Within CHGNet 0.3.0+D3(BJ) (machine-learned potential), SC16 GaAs in Pa-3, No. 205 (remark: without LO-TO splitting) is found to have a maximum zone-center phonon frequency (no LO-TO splitting) of 196 cm⁻¹. Experiment gives GaAs (F-43m) a highest zone-centre phonon of 268.2 cm⁻¹ (far-infrared ellipsometry). Within DFT (LDA), BiSbO4 in I41/a (remark: without LO-TO splitting) is found to have a maximum zone-center phonon frequency (no LO-TO splitting) of 658 cm⁻¹. As measured, BiSbO4 (C2/c) has a highest zone-centre phonon of 783 cm⁻¹ (powder, Raman). Within DFT-r2SCAN, AgTlI2 in I4/mcm, No. 140 (at 4 GPa) (remark: without LO-TO splitting) is found to have a maximum zone-center phonon frequency (no LO-TO splitting) of 147 cm⁻¹. Within DFT-PBEsol, NbRuIrCo in Pmmm, No. 47 (+0.8% biaxial strain in the (001) plane) (remark: without LO-TO splitting) is found to have a maximum zone-center phonon frequency (no LO-TO splitting) of 207 cm⁻¹.